Simulation summary

In the lab, In0.5Ga0.5N (alloy, wurtzite, P63mc) shows a band gap of 1.75 eV (film, 295 K, optical absorption). HSE gives InGaN2 (P2/m) a calculated band gap of 1.28 eV.
MS-PBEl predicts that Bi2InSe4Cl (C2/m) has a calculated band gap of 1.17 eV.
optB88-vdW predicts that Cs6H4IBr (C2/m) has a formation energy of -1.02 eV/atom.
HSE predicts that TiAuZn2 (P4/mmm) has a calculated band gap of 0.00 eV.
GGA-PBEsol gives HgHfO3 (R-3c) a formation energy of -2.20 eV/atom.
AM05 predicts that TiPtPd2 (Cmcm) (in the unit cell of TiPtNi2) has a density of states within about 0.2 eV of the Fermi level of 0.334 states/eV per atom.
HSE predicts that Sr2SeF2 (I4/mmm) has a calculated band gap of 4.06 eV.
r²SCAN gives AlInGaBAs4 (Pm) a volume of 21.6 Å³/atom.
PET-OMAD-S (machine-learned potential) predicts that ScGa5N6 (Cm) has a formation energy of -0.76 eV/atom.
r²SCAN predicts that KNaAg2Te2 (P-3m1) has an electron effective mass of 0.11 m_e.
GGA-PBEsol gives RuCuIr2 (Fm-3m) (remark: doubtful: the cell is unstable against strain in DFT) an elastic constant C11 of 117.8 GPa, an elastic constant C12 of 368.1 GPa and an elastic constant C44 of 132.1 GPa.
rVV10 predicts that ZrHf2SSe5 (P3m1) (uniaxial [11-20] strain of -0.5%) (remark: without LO-TO splitting) has a highest zone-center phonon of 301 cm-1.
r²SCAN predicts that MgLaPt2Al2 (P-3m1) has a volume of 19.8 Å³/atom.
r²SCAN gives WFe2Ni (P4/mmm) (P = 7.5 GPa) a lowest optical phonon at the zone centre (negative if imaginary) of 167.1 cm⁻¹.
B3PW91 gives Na2LaBiSe4 (P2/m) a volume of 28.1 Å³/atom.
r²SCAN+D3(BJ)-ATM gives CsLiMgO2 (C2/m) a mean electronic relative permittivity of 3.251 and a long-wavelength refractive index (mean over directions) of 1.803.
TM gives FeCo2Pb (Fm-3m) a volume of 13.8 Å³/atom.
LDA (VWN) gives ZrTiSnSe6 (P3m1) a calculated band gap of 0.00 eV.
r²SCAN gives BeCu2GeTe4 (I-42m) a density of 5.810 g/cm³, a mean distance to the nearest neighbour of 2.521 Å, a lattice constant a of 5.869 Å, a lattice constant c of 11.93 Å and a mean distance from the Ge site to its 4 nearest neighbours of 2.659 Å.
GGA-PBEsol gives YAlSi2O7 (C2) a calculated band gap of 4.85 eV.
r²SCAN+D4 gives Ca2BiSbO6 (R3) an electron effective mass of 0.68 m_e.
GGA-PBEsol predicts that BeZn2S3 (Imm2) has a volume of 17.4 Å³/atom.
DFT-LDA predicts that Al4PAs3 (Pmm2) ([001] axis strained by -4.5%, remaining dimensions unchanged) has a calculated band gap of 0.93 eV.
r²SCAN+D3(BJ) gives BiSbSe3 (Pmn2_1) a density of 6.697 g/cm³, a mean distance to the nearest neighbour of 2.700 Å, a lattice constant a of 4.051 Å, a lattice constant b of 12.06 Å, a lattice constant c of 11.53 Å and a mean distance from Sb to its 3 nearest neighbours of 2.716 Å.
r²SCAN+D3(BJ)-ATM gives LaHfNbO6 (P-31c) ((0001) in-plane biaxial strain of -1%) (remark: without LO-TO splitting) a highest zone-center phonon of 730 cm-1.
HSE predicts that RbScIn2Cl6 (R3) (remark: without LO-TO splitting) has a highest zone-center phonon of 274 cm-1.
GGA-PBEsol gives Cd3Ga2 (P-3m1) (in the unit cell of Ag3Ga2) (remark: without LO-TO splitting) a highest zone-center phonon of 216 cm-1.
Experiment gives MnF3 (C2/c) a volume of 12.55 Å³/atom (diffraction). r²SCAN predicts that MnF3 (Pm-3m) has a volume of 14.0 Å³/atom.
r²SCAN gives Lu3As2Bi (P-3m1) a volume of 24.9 Å³/atom.
GGA-PBEsol predicts that Sr5MgO6 (C2/m) has a lowest optical phonon at the zone centre (negative if imaginary) of -71.19 cm⁻¹, a mean electronic relative permittivity of 3.883 and a long-wavelength refractive index (mean over directions) of 1.970.
GGA-PBEsol gives KErTe2 (R-3m) (remark: doubtful) a density of states within about 0.2 eV of the Fermi level of 1.667 states/eV per atom.
LAK predicts that HfV2C (Cmmm) (in the unit cell of HfTi2C) has a calculated band gap of 0.00 eV.